Calculated properties

Ga$_3$Zr$_5$ [#193]; r²SCAN; maximum local moment m$_{max}$ 0.24 Bohr magnetons; magnetisation μ$_{0M}$ 0.09 T; unsigned degree of spin polarisation at E$_F$ 13 %; magnetic energy difference ΔE = E$_{other}$ − E$_{FM}$ (lowest-energy other order) 5.2 meV per magnetic atom
U$_3$Yb$_2$O$_2$N$_3$ [#139]; r²SCAN; density 13.11 g/cm3; E$_{hull}$ (compound itself excluded from the hull) 30 meV atom⁻¹; cohesive energy 6.20 eV/atom; electronic DOS g(E$_F$) 0.66 per eV per atom
NbBeCsO$_4$ [#173]; r²SCAN; total magnetic moment per atom 0.00 Bohr magnetons per atom
ordered Hf$_{0.5}$Zr$_{0.5}$O$_2$ [#65]; r²SCAN; heat of formation -3.72 eV/atom
Ag$_2$YBS$_4$ [#121]; r²SCAN; volume 18.9 Å³ per atom
IrNiFe$_2$ [#123]; r²SCAN; anisotropy field μ0H_A (self-consistent r2SCAN) 9.2 T; magnetic hardness parameter κ (self-consistent r2SCAN) 1.59; upper bound on (BH)_max from self-consistent r2SCAN 660 kJ/m³; magnetic polarization (J = μ_0M) from r2SCAN 1.82 T
Mn$_4$NBr$_5$ [#164]; r2SCAN+U+rVV10; density 4.70 g/cm3; E$_{hull}$ (compound itself excluded from the hull) 87 meV atom⁻¹
rubidium germanium tribromide [#19]; r2SCAN+rVV10; heat of formation -1.19 eV/atom
CoCrB$_8$ [#10]; r²SCAN; maximum local moment m$_{max}$ 0.73 Bohr magnetons; magnetisation μ$_{0M}$ 0.00 T; unsigned degree of spin polarisation at E$_F$ 0.0 %; magnetic energy difference ΔE = E$_{other}$ − E$_{FM}$ (lowest-energy other order) -21 meV per magnetic atom
KPbAlO4 [I-4]; GGA-PBE; density 4.16 g/cm3; E$_{hull}$ (compound itself excluded from the hull) 61 meV atom⁻¹; cohesive energy 4.55 eV/atom
Zr$_3$Ca$_2$O$_8$ [#6]; r²SCAN; heat of formation -3.59 eV/atom
NbFeCa$_2$O$_6$ [#146]; r2SCAN+U; maximum local moment m$_{max}$ 3.97 Bohr magnetons; magnetisation μ$_{0M}$ 0.00 T; magnetic energy difference ΔE = E$_{other}$ − E$_{FM}$ (lowest-energy other order) -19 meV per magnetic atom
Ti2NbSi6 [Fddd]; r²SCAN; total magnetic moment per atom 0.00 Bohr magnetons per atom
Mn2Ni4AlSn [P4/mmm]; r²SCAN; heat of formation -0.36 eV/atom
diiron arsenide [#38]; r²SCAN; maximum local moment m$_{max}$ 2.92 Bohr magnetons; magnetisation μ$_{0M}$ 0.52 T; unsigned degree of spin polarisation at E$_F$ 49 %; magnetic energy difference ΔE = E$_{other}$ − E$_{FM}$ (lowest-energy other order) -20.7 meV per magnetic atom [experiment: Fe2As (Cu2Sb type, P4/nmm): ordered moment = 1.28 μB (for Fe, M(I) site)]
Sc$_2$YHoO$_6$ [#38]; optB86b-vdW; volume 11.8 Å³ per atom
NiBaS$_2$ [#63]; r²SCAN; density 4.78 g/cm3; cohesive energy 4.52 eV/atom; electronic DOS g(E$_F$) 0.49 per eV per atom [experiment: NiBaS2 (tetragonal, P4/nmm): density = 4.93 g/cm³ (single crystal, from cell volume, X-ray)]
PH$_5$F$_2$ [#113]; r²SCAN; total magnetic moment per atom 0.00 Bohr magnetons per atom
NiMo$_3$B$_3$ [#63]; r²SCAN; heat of formation -0.51 eV/atom
Pd$_4$Sc$_5$Li$_4$ [#139]; GGA-PBE; total magnetic moment per atom 0.00 Bohr magnetons per atom
SnTlF$_3$ [#1]; r2SCAN+rVV10; heat of formation -2.25 eV/atom
Sr(IO3)2 [P-3]; HSE06+D3; theoretical direct band gap 5.85 eV; density 5.06 g/cm3 [experiment: Sr(IO3)2 (P-1): density = 5.045 g/cm³ (288 K)]
niobium oxydiiodide [#5]; HSE; theoretical E$_{gap}$ 1.69 eV [experiment: NbOI2 (C2): optical gap = 1.74 eV (nanostructure, 100 nm, optical absorption)]
Li3CrO4(OH) [R3m]; r2SCAN+rVV10; density 2.01 g/cm3; E$_{hull}$ (compound itself excluded from the hull) 12 meV atom⁻¹; cohesive energy 4.52 eV/atom